* InB2AlSb4 in #160: r²SCAN density ρ 5.421 g/cm3, average nearest-neighbor distance 2.430 Å, a-axis lattice constant 4.092 Å, cell parameter along the c axis 41.22 Å, mean bond length between the B site and its 4 nearest neighbours 2.414 Å
* GeIn2Te4 in #160: rVV10 average volume per atom 31.6 Å³/atom
* LiYAuAl in #216: GGA-PBEsol bulk elastic modulus 88 GPa
* Y6Zn3AlGa2 in Immm, +2.4% uniaxial strain along [001]: r²SCAN a-axis lattice constant 5.048 Å, cell parameter along the b axis 7.077 Å, cell parameter along the c axis 15.52 Å, density ρ 5.368 g/cm3, average nearest-neighbor distance 3.077 Å, minimum first-shell coordination distance d_min of Zn 3.068 Å
* TaZn in #123: HSE (remark: without LO-TO splitting) top zone-centre optical mode 230 1/cm
* AlB4N5 in #119, at 5 GPa: GGA-PBEsol frequency of the lowest Γ-point optical mode (negative values denote imaginary frequencies) 242.7 1/cm, Tr(κL)/3 at 300 K 263.5 W m-1 K-1, lattice thermal conductivity κ⊥ (normal to c) at 300 K 324.2 W m-1 K-1, mean κ_lat of the monoisotopic crystal at T = 300 K 306.1 W m-1 K-1
* Ni2ZrTiO6 in R3: DSH maximum local spin moment 1.842 μB
* ZrTi4HfN6 in #156: PET-OMAD-S (machine-learned potential) elastic modulus C44 188.0 GPa, νH 0.255, polycrystalline longitudinal elastic wave velocity vl 7.763 km s⁻¹, polycrystalline transverse sound velocity 4.451 km s⁻¹, Debye temperature from elastic constants 681.8 K
* Cd3Ag in Cmmm: HSE frequency of the lowest Γ-point optical mode (negative values denote imaginary frequencies) 45.43 1/cm
* Cs2VMnF6 in Fm-3m, on the lattice of Rb2VMnF6: GGA-PBEsol (remark: without LO-TO splitting) top zone-centre optical mode 456 1/cm
* MoTi3Si4 in #25: r²SCAN average volume per atom 14.7 Å³/atom
* TiCu3 in #59: PET-OMAD-S (machine-learned potential) frequency of the lowest Γ-point optical mode (negative values denote imaginary frequencies) 113.1 1/cm
* PbSi5 in #44: GGA-PBEsol (remark: without LO-TO splitting) top zone-centre optical mode 494 1/cm
* Pb2SnSeTe2 in #5: HSE a-axis lattice constant 4.479 Å, cell parameter along the b axis 6.357 Å, cell parameter along the c axis 13.58 Å, density ρ 7.449 g/cm3, average nearest-neighbor distance 3.078 Å, average nearest-neighbor distance around Se (CN = 6) 3.112 Å
* Ga2BAs3 in I-4m2, +3% biaxial strain in the (001) plane: WC theoretical Eg (direct) 0.524 eV
* In3GaPAs3 in #160: PET-OMAD-S (machine-learned potential) average volume per atom 26.2 Å³/atom
* Ni3Cu in #166: r²SCAN magnetization M 0.50 μB/atom
* TlAlPAs in #9: HSE average volume per atom 24.8 Å³/atom
* Nb4Ru in #166: HSE elastic modulus C33 273.0 GPa, elastic modulus C44 97.64 GPa, highest Γ-point phonon frequency of the simulation cell 254.6 1/cm, νH 0.344, polycrystalline longitudinal elastic wave velocity vl 5.835 km s⁻¹, polycrystalline transverse sound velocity 2.844 km s⁻¹
* black P in Cmce: r2SCAN+D4 average volume per atom 19.7 Å³/atom [observed: volume 19.03 Å³/atom (293 K, diffraction)]
* CdLaPt2Al2 in #164: r2SCAN+SOC average volume per atom 19.9 Å³/atom
* Y3GaAl2N6 in #156: r2SCAN+SOC me* 0.27 mₑ
* MgGa5 in #155: PET-OMAD-S (machine-learned potential) average volume per atom 18.0 Å³/atom
* Cs2TlInTe2 in #6: PET-OMat-S (machine-learned potential) average volume per atom 47.8 Å³/atom